compound; space group; lab value; functional; atomic volume [Å3/atom]
NiTa₂Se₅; #15; -; r2SCAN+rVV10; 22.2
BaCdS₂; #63; BaCdS2 (Pnma): volume 26.38 Å³/atom (diffraction); r2SCAN; 27.7